Computed values

Formula; Symmetry; System; Method; Result; measured
Na₃SbO; P2₁; -; r2SCAN+rVV10; calculated least direct gap 1.26 eV; -
Rh₄GaGeAs₂; Pm; (011) slab; RPBE; adsorption energy of H by RPBE -0.15 eV; -
LaVO4; Pbcn; -; DFT-r2SCAN; "density 5.05 g/cm³; energy above competing phases 22 meV/atom; cohesive energy 6.59 eV/atom"; -
YMn₇Co₁₆Al₈; Fm3̄m; -; DFT-r2SCAN; bulk modulus 163 GPa; -
Lu₂Mn₂B₇C; Pmc2₁; -; DFT-r2SCAN; bulk modulus 214 GPa; -
Y₃Ni₈Ge₈; I4/mmm; (107) slab, spin-paired calculation; DFT-r2SCAN; work function 4.0 eV; -
Al₂Te₃; Cmc2₁; -; DFT-r2SCAN; "density 4.42 g/cm³; energy above competing phases 23 meV/atom; cohesive energy 3.34 eV/atom"; "Al2Te3 (hexagonal, P63mc): density 4.5 g/cm³; Al2Te3 (phase not stated): cohesive energy 3.36 eV per atom (heats of formation)"
Ti₁₂Pt₂Au₄C₉; R3̄m; -; DFT-r2SCAN; "shear modulus 94 GPa; Young's modulus 244 GPa"; -
LiRuTeO6; P-31c; face: (0 0 1); DFT-r2SCAN; share of the equilibrium shape on {0001} 50 %; -
CsTlZrF₈; C2/c; (001) slab; DFT-r2SCAN; surface energy 0.3 J/m2; -
Zr₁₆Al₄C₁₃S₇; P3m1; -; DFT-r2SCAN; volume 15 Å³/atom; -
ordered MgHf₀.₅Zr₀.₅O₃; R3; -; G0W0 with spin-orbit coupling; calculated band gap 7.5 eV; -
BiAuTe; P3m1; (0001) surface; r2SCAN+D4; surface energy 0.5 J/m2; -
Pa₂CuAu₃; Imm2; -; DFT-r2SCAN; net moment 0.0 μB/atom; -
Li3Ni2SbO6; Fddd; -; r2SCAN+U; "largest atomic moment 1.68 μB; magnetisation 0.00 T; lead of parallel spins over the best other order -40 meV per magnetic atom"; Li3Ni2SbO6 (C2/m): ordered moment 1.62 μB (for Ni, low-temperature neutron powder diffraction)
Ba₂Mo₂O₄(OH)F₇; P1; -; derived from HSE06, and from the study of self-trapping (r2SCAN, with the carrier's self-interaction removed), with any spin-orbit correction; calculated band gap, with any spin-orbit shift, less the depth of the self-trapped hole's level 1.71 eV; -
ZrAlSi; Cmcm; (021) slab; DFT-r2SCAN; work function 4.1 eV; -
Fe₃CoAl₄; P4/mmm; -; DFT-r2SCAN; "largest atomic moment 2.19 μB; magnetisation 0.00 T; size of the spin polarisation at Fermi level 0.00 %; lead of parallel spins over the best other order -47 meV per magnetic atom"; -
ordered Cd₀.₂₅Zn₀.₇₅O; Pmn2₁; -; DFT-r2SCAN; energy of formation -1.5 eV/atom; -
Cs3Li2CuSeS2; Pmmn; -; DFT-r2SCAN; electronic permittivity by r2SCAN 4.68; -
SrLaAlGeO₆; F4̄3m; -; r2SCAN, without spin-orbit coupling, over all directions; mean electron mass 0.38 m_e; -
Mg7MnInGa7Al8O32; P1; -; DFT-r2SCAN; volume 10 Å³/atom; -
ThTe₂; P6̄2m; -; r2SCAN+rVV10; net moment 0.0 μB/atom; -
Ce₄Sn₃; I4̄3d; -; r2SCAN+rVV10; calculated band gap 0.0 eV; -